formula  symmetry  case  theory  result  observed
MgCr3VS8  R3m  -  r2SCAN  shear modulus 31 GPa; Young's modulus 81 GPa  -
monoclinic ZrMoO₅  C2/c  -  HSE06  calculated band gap 3.57 eV  -
orthorhombic La₂MoO₆  P2₁2₁2₁  -  HSE06  calculated band gap 3.90 eV  La2MoO6 (I-42m): band gap 3.65 eV (powder, absorption edge from reflection spectrum)
Magnéli phase V₄O₇  -  -  r2SCAN+U  shear modulus 92.3 GPa; Young's modulus 243 GPa  -
monoclinic Ba₃CaP₂Cl₂  Cm  -  r2SCAN+rVV10  net moment 0.00 μB per atom  -
NaAlO2  Pna21  -  r2SCAN  density 2.77 g/cm³; energy above competing phases -107 meV/atom; cohesive energy 5.40 eV/atom  density 2.74 g/cm³ (β)
Nb8Mn  I4/mmm  (310) surface  r2SCAN  work function 3.60 eV  -
orthorhombic Zn₄O₃S  Pmn2₁  -  HSE06  calculated least direct gap 2.63 eV  -
inverse Heusler Fe₂CoGe  -  double counting: fixed, bands: pbesol, kelvin: 600  PBEsol+DMFT at 600 K with a fixed double counting  magnetic ions' share of the states at the poorer edge of the gap by DMFT, taken as 0 if there is no gap or a wide band sets it 0.00 %  -
orthorhombic LiSrSb  Pnma  -  G0W0 from HSE06 with spin-orbit coupling  inversion energy by G0W0 (negative if inverted) 2.13 eV; margin of the class by G0W0 2.13 eV  -
rhombohedral Pb₄SnTeS₄  R3m  -  HSE06+D3  volume 26.3 Å³ per atom  -
hexagonal DyAgSn  P6₃mc  -  PBEsol  volume 22.8 Å³ per atom  -